{"compound": "Al2H2Sr", "space_group": "P-3m1", "system": "on the lattice of SrGa2H2", "method": "DFT-PBEsol", "300 K lattice-scattering resistivity in the basal plane [μΩ·cm]": 18.03, "e-ph resistivity at 300 K (I ∥ c) [μΩ·cm]": 18.66, "EPC constant λ": 0.095, "electron mean free path λ (300 K) [nm]": 37.21}
{"compound": "InLaMgZn2", "space_group": "I-4m2", "method": "DFT (r2SCAN)", "300 K lattice-scattering resistivity in the basal plane [μΩ·cm]": 21.83, "e-ph resistivity at 300 K (I ∥ c) [μΩ·cm]": 22.28, "EPC constant λ": 0.363, "electron mean free path λ (300 K) [nm]": 8.005}
{"compound": "AuCuPd", "space_group": "I4mm", "system": "on the lattice of PdAuAg", "method": "DFT (r2SCAN)", "300 K lattice-scattering resistivity in the basal plane [μΩ·cm]": 4.972, "e-ph resistivity at 300 K (I ∥ c) [μΩ·cm]": 5.237, "EPC constant λ": 0.233, "electron mean free path λ (300 K) [nm]": 20.67}
{"compound": "Cu3Ge", "space_group": "I4/mmm", "method": "DFT (r2SCAN)", "300 K lattice-scattering resistivity in the basal plane [μΩ·cm]": 6.719, "e-ph resistivity at 300 K (I ∥ c) [μΩ·cm]": 9.151, "EPC constant λ": 0.323, "electron mean free path λ (300 K) [nm]": 13.16}
{"compound": "Al2Ga3Lu", "space_group": "P-3m1", "method": "DFT (r2SCAN)", "300 K lattice-scattering resistivity in the basal plane [μΩ·cm]": 12.58, "e-ph resistivity at 300 K (I ∥ c) [μΩ·cm]": 24.67, "EPC constant λ": 0.305, "electron mean free path λ (300 K) [nm]": 16.17}
{"compound": "La2SbSe", "space_group": "R-3m", "system": "on the lattice of La2AsSe", "method": "DFT (r2SCAN)", "300 K lattice-scattering resistivity in the basal plane [μΩ·cm]": 24.75, "e-ph resistivity at 300 K (I ∥ c) [μΩ·cm]": 20.87, "EPC constant λ": 0.267, "electron mean free path λ (300 K) [nm]": 9.277}
{"compound": "AuSiY", "space_group": "P63mc", "method": "DFT-PBEsol", "300 K lattice-scattering resistivity in the basal plane [μΩ·cm]": 86.04, "e-ph resistivity at 300 K (I ∥ c) [μΩ·cm]": 162.0, "EPC constant λ": 0.976, "electron mean free path λ (300 K) [nm]": 6.205}
{"compound": "Sc2ZrAl6", "space_group": "P6/mmm", "method": "DFT (r2SCAN)", "300 K lattice-scattering resistivity in the basal plane [μΩ·cm]": 28.18, "e-ph resistivity at 300 K (I ∥ c) [μΩ·cm]": 7.272, "EPC constant λ": 0.216, "electron mean free path λ (300 K) [nm]": 12.24}
{"compound": "B6HfTi2", "space_group": "P6/mmm", "system": "on the lattice of HfZr2B6", "method": "DFT (r2SCAN)", "300 K lattice-scattering resistivity in the basal plane [μΩ·cm]": 9.838, "e-ph resistivity at 300 K (I ∥ c) [μΩ·cm]": 11.59, "EPC constant λ": 0.144, "electron mean free path λ (300 K) [nm]": 24.50}
{"compound": "AgBaSi3", "space_group": "I4mm", "method": "DFT (r2SCAN)", "300 K lattice-scattering resistivity in the basal plane [μΩ·cm]": 15.63, "e-ph resistivity at 300 K (I ∥ c) [μΩ·cm]": 90.62, "EPC constant λ": 0.426, "electron mean free path λ (300 K) [nm]": 9.539}
{"compound": "Al6CuGeLa2", "space_group": "P4mm", "method": "DFT (r2SCAN)", "300 K lattice-scattering resistivity in the basal plane [μΩ·cm]": 44.14, "e-ph resistivity at 300 K (I ∥ c) [μΩ·cm]": 30.70, "EPC constant λ": 0.389, "electron mean free path λ (300 K) [nm]": 5.936}
{"compound": "Ge2LaNiSi", "space_group": "I4mm", "method": "DFT (r2SCAN)", "300 K lattice-scattering resistivity in the basal plane [μΩ·cm]": 10.37, "e-ph resistivity at 300 K (I ∥ c) [μΩ·cm]": 36.27, "EPC constant λ": 0.262, "electron mean free path λ (300 K) [nm]": 14.63}
{"compound": "ZrTi5C6", "space_group": "P4/mmm", "method": "DFT (r2SCAN)", "300 K lattice-scattering resistivity in the basal plane [μΩ·cm]": 19.23, "e-ph resistivity at 300 K (I ∥ c) [μΩ·cm]": 18.15, "EPC constant λ": 0.223, "electron mean free path λ (300 K) [nm]": 17.51}
{"compound": "SrCa2Au3", "space_group": "P4/mmm", "system": "on the lattice of SrCa2Zn3", "method": "DFT-PBEsol", "300 K lattice-scattering resistivity in the basal plane [μΩ·cm]": 15.45, "e-ph resistivity at 300 K (I ∥ c) [μΩ·cm]": 19.14, "EPC constant λ": 0.419, "electron mean free path λ (300 K) [nm]": 6.986}
{"compound": "Hf2Ge", "space_group": "I4/mcm", "measured": "resistivity = 40 μΩ cm (polycrystal, 293 K, four-probe)", "method": "DFT-PBEsol", "300 K lattice-scattering resistivity in the basal plane [μΩ·cm]": 34.00, "e-ph resistivity at 300 K (I ∥ c) [μΩ·cm]": 12.72, "EPC constant λ": 0.258, "electron mean free path λ (300 K) [nm]": 9.062}
{"compound": "BaCu2AlS4", "space_group": "I-42m", "method": "DFT-PBEsol", "remark": "doubtful", "300 K lattice-scattering resistivity in the basal plane [μΩ·cm]": 107.1, "e-ph resistivity at 300 K (I ∥ c) [μΩ·cm]": 244.0, "EPC constant λ": 0.673, "electron mean free path λ (300 K) [nm]": 2.789}
{"compound": "AlB4Ti", "space_group": "P6/mmm", "system": "1 + 1 superlattice", "method": "DFT-PBEsol", "300 K lattice-scattering resistivity in the basal plane [μΩ·cm]": 11.25, "e-ph resistivity at 300 K (I ∥ c) [μΩ·cm]": 10.01, "EPC constant λ": 0.335, "electron mean free path λ (300 K) [nm]": 11.26}
{"compound": "IrMoZn", "space_group": "P4mm", "method": "DFT (r2SCAN)", "300 K lattice-scattering resistivity in the basal plane [μΩ·cm]": 14.34, "e-ph resistivity at 300 K (I ∥ c) [μΩ·cm]": 32.21, "EPC constant λ": 0.499, "electron mean free path λ (300 K) [nm]": 9.724}
{"compound": "PdSn3Sr", "space_group": "I4mm", "method": "DFT-PBEsol", "300 K lattice-scattering resistivity in the basal plane [μΩ·cm]": 19.67, "e-ph resistivity at 300 K (I ∥ c) [μΩ·cm]": 31.67, "EPC constant λ": 0.403, "electron mean free path λ (300 K) [nm]": 8.974}
{"compound": "SrPd2Al", "space_group": "P63/mmc", "method": "DFT (r2SCAN)", "300 K lattice-scattering resistivity in the basal plane [μΩ·cm]": 8.095, "e-ph resistivity at 300 K (I ∥ c) [μΩ·cm]": 30.29, "EPC constant λ": 0.298, "electron mean free path λ (300 K) [nm]": 11.97}
{"compound": "Au2Y", "space_group": "I4/mmm", "method": "DFT (r2SCAN)", "300 K lattice-scattering resistivity in the basal plane [μΩ·cm]": 12.39, "e-ph resistivity at 300 K (I ∥ c) [μΩ·cm]": 9.096, "EPC constant λ": 0.222, "electron mean free path λ (300 K) [nm]": 15.21}
{"compound": "Ni2RhTa", "space_group": "P4/mmm", "method": "DFT (r2SCAN)", "300 K lattice-scattering resistivity in the basal plane [μΩ·cm]": 10.57, "e-ph resistivity at 300 K (I ∥ c) [μΩ·cm]": 11.22, "EPC constant λ": 0.077, "electron mean free path λ (300 K) [nm]": 46.35}
{"compound": "V3WZr2", "space_group": "R-3m", "method": "DFT (r2SCAN)", "remark": "doubtful", "300 K lattice-scattering resistivity in the basal plane [μΩ·cm]": 95.47, "e-ph resistivity at 300 K (I ∥ c) [μΩ·cm]": 80.79, "EPC constant λ": 0.960, "electron mean free path λ (300 K) [nm]": 1.151}
{"compound": "GaTaW2", "space_group": "P4/mmm", "method": "DFT (r2SCAN)", "300 K lattice-scattering resistivity in the basal plane [μΩ·cm]": 46.36, "e-ph resistivity at 300 K (I ∥ c) [μΩ·cm]": 19.85, "EPC constant λ": 0.543, "electron mean free path λ (300 K) [nm]": 4.156}
{"compound": "C2N2TaZr3", "space_group": "P-6m2", "method": "DFT (r2SCAN)", "300 K lattice-scattering resistivity in the basal plane [μΩ·cm]": 55.58, "e-ph resistivity at 300 K (I ∥ c) [μΩ·cm]": 48.15, "EPC constant λ": 0.866, "electron mean free path λ (300 K) [nm]": 3.999}
{"compound": "C3NbTi2W3", "space_group": "P3m1", "method": "DFT (r2SCAN)", "300 K lattice-scattering resistivity in the basal plane [μΩ·cm]": 32.08, "e-ph resistivity at 300 K (I ∥ c) [μΩ·cm]": 29.31, "EPC constant λ": 0.427, "electron mean free path λ (300 K) [nm]": 6.480}
{"compound": "AuC2STi4", "space_group": "P-6m2", "system": "on the lattice of V4AuC2S", "method": "DFT (r2SCAN)", "300 K lattice-scattering resistivity in the basal plane [μΩ·cm]": 55.10, "e-ph resistivity at 300 K (I ∥ c) [μΩ·cm]": 64.46, "EPC constant λ": 1.017, "electron mean free path λ (300 K) [nm]": 3.195}
{"compound": "Al3Nb2Pt", "space_group": "P63/mmc", "system": "on the lattice of Nb2NiAl3", "method": "DFT (r2SCAN)", "300 K lattice-scattering resistivity in the basal plane [μΩ·cm]": 25.71, "e-ph resistivity at 300 K (I ∥ c) [μΩ·cm]": 6.577, "EPC constant λ": 0.122, "electron mean free path λ (300 K) [nm]": 21.15}
{"compound": "Mo3N4Ta", "space_group": "P-3m1", "method": "DFT (r2SCAN)", "remark": "doubtful", "300 K lattice-scattering resistivity in the basal plane [μΩ·cm]": 14.56, "e-ph resistivity at 300 K (I ∥ c) [μΩ·cm]": 73.42, "EPC constant λ": 0.807, "electron mean free path λ (300 K) [nm]": 4.967}
{"compound": "AsInPd5", "space_group": "P4/mmm", "method": "DFT (r2SCAN)", "300 K lattice-scattering resistivity in the basal plane [μΩ·cm]": 15.28, "e-ph resistivity at 300 K (I ∥ c) [μΩ·cm]": 9.982, "EPC constant λ": 0.115, "electron mean free path λ (300 K) [nm]": 28.21}
{"compound": "C3Hf2Ta", "space_group": "I4/mmm", "method": "DFT (r2SCAN)", "300 K lattice-scattering resistivity in the basal plane [μΩ·cm]": 18.55, "e-ph resistivity at 300 K (I ∥ c) [μΩ·cm]": 13.58, "EPC constant λ": 0.498, "electron mean free path λ (300 K) [nm]": 8.771}
{"compound": "AsPtSr", "space_group": "P-6m2", "method": "DFT-PBEsol", "300 K lattice-scattering resistivity in the basal plane [μΩ·cm]": 25.10, "e-ph resistivity at 300 K (I ∥ c) [μΩ·cm]": 184.1, "EPC constant λ": 0.696, "electron mean free path λ (300 K) [nm]": 4.166}